DFT results

| Formula | Space group | Case | Method | Remark | Result | measured |
|---|---|---|---|---|---|---|
| delafossite AgAlO₂ | R-3m | cobalt at the aluminum position, sublattice concentration 1/16 | HISS | - | theoretical largest E_g near the Fermi energy 3.634 eV; theoretical energy gap between occupied and unoccupied states 3.634 eV | undoped AgAlO2 (3-layer polytype, R-3m): band gap 3.2 eV (powder, diffuse reflectance) |
| La4Sc | I4/mmm | - | r²SCAN+SOC | - | electronic density of states near the Fermi level (within about 0.2 eV) 1.404 states/eV per atom | - |
| (1 0 0)-oriented BaZnTiSe₄ surface | P4/nbm | 12.2-Å-thick slab | DFT-r2SCAN | - | CBM depth below vacuum 4.11 eV | - |
| Ag₅Al₇ | P2/m | neutral antisite silver on the aluminum sublattice (next to 2 Ag and 10 Al), 24 atoms/cell | DFT-r2SCAN | - | mean radial shift ⟨Δr⟩ of the defect's first neighbours (negative if inward) 0.013 angstrom; maximum change in position of a host atom 0.066 angstrom | - |
| La₆SnBi | P4/mmm | gallium at the tin position, sublattice concentration 1/4 | DFT-PBEsol | - | electronic density of states near the Fermi level (within about 0.4 eV) 1.196 states/eV per atom | - |
| W₂S₃Te | - | 2D sheet | DFT (LDA) | doubtful | CBM depth below vacuum 4.48 eV | - |
| (1 0 0)-oriented BaPd₂Al surface | Pmmn | 8.6-Å-thick slab | MS-PBEl | - | electronic density of states near the Fermi level (within about 0.2 eV) 0.443 states/eV per atom | - |
| (1 0 1)-oriented Zn₂SiO₄ surface | I-42m | 4.0-Å-thick slab | DFT-PBEsol | - | γ_surf 0.73 J/m² | - |
| Ta₂Nb₄As₃P₃ | C2 | neutral antisite arsenic on the niobium sublattice (site 3 of 3), 36 atoms/cell | DFT-r2SCAN | doubtful: the moment doesn't fit the electron count, so bands are partly filled on this k-mesh | theoretical energy gap between occupied and unoccupied states 0.000 eV | - |
| Sc₅Si₂Bi | Fmmm | - | r²SCAN+SOC | - | electronic density of states near the Fermi level (within about 0.4 eV) 1.063 states/eV per atom | - |
| Li₃NbO₄ | Pmn2₁ | - | DFT-HSE06 | - | formation energy from the elements -2.50 eV per atom | - |
| InSb | - | niobium at the indium position, sublattice concentration 1/16 | DFT-r2SCAN | - | a 6.545 angstrom; average nearest-neighbor distance at the 4-coordinate dopant site 2.765 angstrom; lattice volume change on a per-atom basis -0.564 % | - |